Simulation summary

formula  space group  system  theory  remark  result  lab value
zinc-blende SiC  -  +3% biaxial strain in the (001) plane  DFT-PBE  without LO-TO splitting  ω_max(Γ) 743 cm-1  unstrained SiC (3C (zinc blende), F-43m): highest zone-centre phonon 797.5 cm⁻¹ (292 K, FTIR reflectance)
MgZn2O3  Cm  -1% uniaxial strain along [010]  MACE-MPA-0 (machine-learned potential)  -  mean atomic volume 12 A^3/atom  -
α-VSO5  #85  no spin  DFT-PBEsol  -  mean atomic volume 12 A^3/atom  VSO5 (P4/n): volume 11.48 Å³/atom (diffraction)
Pt3NiSi4  #6  -2% biaxial strain in the (010) plane  DFT-PBE  -  theoretical Eg 0.0 eV  -
Ba4Zn2AsPBi2  Cm  +3% biaxial strain in the (001) plane  PET-OMat-S+D3(BJ) (machine-learned potential)  -  mean atomic volume 34 A^3/atom  -
Ca2Zn3O5  R3m  -  MACE-MPA-0 (machine-learned potential)  -  mean atomic volume 15 A^3/atom  -
LiAgNb2O6  #146  +2.4% biaxial strain in the (0001) plane  DFT-PBE  doubtful  harmonic average of the effective mass of holes over crystal directions 2.629 mₑ  -
NbZrV2Si4  #25  at 12 GPa  DFT-PBE  -  theoretical Eg 0.0 eV  -